We ran r2SCAN on orthorhombic ZnTa<sub>2</sub>O<sub>6</sub> and found that its volume is 11.3 Å³ per atom. In the lab, it shows a volume of 11.32 Å³/atom (diffraction).
When La<sub>2</sub>Sb in I4/mmm is calculated with r2SCAN+rVV10, the density is 7.14 g/cm³, the energy above competing phases is 153 meV/atom, the cohesive energy is 4.69 eV/atom and the states at Fermi level is 0.87 per eV per atom.
We ran HSE06 on RbSnBr<sub>2</sub>Cl in Pnma and found that its net moment is 0.00 μB per atom.
We ran r2SCAN on Ni<sub>8</sub>Cd<sub>2</sub>Zn<sub>5</sub>Al<sub>2</sub> in I4/mmm and found that its volume is 12.5 Å³ per atom.
When ZnInGaP<sub>4</sub>H<sub>4</sub> in P-42<sub>1</sub>m is calculated with HSE06, the net moment is 0.00 μB per atom.
When a neutral vacant O site in defect pyrochlore CsTaTeO<sub>6</sub> in Imma (O-rich regime) is calculated with HSE06, the defect formation energy is 2.41 eV.
We ran r2SCAN on Na<sub>10</sub>TaGaP<sub>6</sub> in P2<sub>1</sub> and found that its bulk modulus is 33 GPa.
When Nb<sub>3</sub>Te<sub>2</sub>I<sub>4</sub> in C2/m is calculated with r2SCAN+D4, the energy of formation is -0.62 eV per atom.
When ordered Cd<sub>1.5</sub>Zn<sub>0.5</sub>BeS<sub>3</sub> in I-42d is calculated with r2SCAN+rVV10, the energy of formation is -0.94 eV per atom.
We ran r2SCAN+rVV10 on MnHf<sub>3</sub>Se<sub>7</sub> in R-3 and found that its largest atomic moment is 4.24 μB, its magnetisation is 0.00 T and its lead of parallel spins over the best other order is -5 meV per magnetic atom.
When Ge6AsN7 in P31c is calculated with HSE06, the volume is 13.1 Å³ per atom.
When ordered K<sub>0.125</sub>Na<sub>0.875</sub> in Fm-3m is calculated with r2SCAN, the net moment is 0.00 μB per atom.
We ran r2SCAN on the (331) face of ordered Mg<sub>0.25</sub>Zn<sub>0.75</sub>Se in P-43m and found that its surface energy is 0.59 J/m².
When ZnP<sub>2</sub>Cl in P2<sub>1</sub>/c is calculated with r2SCAN, the energy of formation is -0.56 eV per atom.
When CuTaS<sub>2</sub> in P-3m1 is calculated with r2SCAN, the volume is 16.9 Å³ per atom.
We ran HSEsol on anhydrite (CaSO<sub>4</sub>) in Cmcm and found that its volume is 12.5 Å³ per atom. When it is measured, the volume is 12.73 Å³/atom (diffraction).
We ran r2SCAN+U on Y<sub>5</sub>W<sub>4</sub>Mo<sub>2</sub>O<sub>26</sub> in P-1 and found that its net moment is 0.00 μB per atom.
When KNdTe2 in R-3m is calculated with HSE06 (remark: 4f levels left out), the calculated band gap with spin-orbit coupling is 1.64 eV.
When the (10-11) face of ZrOsP in P-62m is calculated with r2SCAN, the surface energy is 1.92 J/m².
When Zn on the Ga site in ordered In<sub>0.2</sub>Ga<sub>0.7</sub>Al<sub>0.1</sub>As in P1 is calculated with a hydrogen-like model (on r2SCAN+rVV10's band mass) (remark: a hydrogen-like estimate), the defect's acceptor level, above the valence-band top is 0.04 eV and the defect's deepest level, from the nearer band edge is 0.04 eV.
When Fe<sub>14</sub>Pd<sub>44</sub>BeSi in Pm is calculated with r2SCAN, the net moment is 1.02 μB per atom.
We ran r2SCAN+rVV10 on Sb(N<sub>3</sub>)<sub>3</sub> in R-3 and found that its net moment is 0.00 μB per atom.
We ran r2SCAN on Pd<sub>2</sub>AgAu<sub>3</sub> in Amm2 and found that its bulk modulus is 154 GPa.
We ran r2SCAN on PbPrO in P4/nmm and found that its density is 8.53 g/cm³, its energy above competing phases is -40 meV/atom and its states at Fermi level is 0.22 per eV per atom.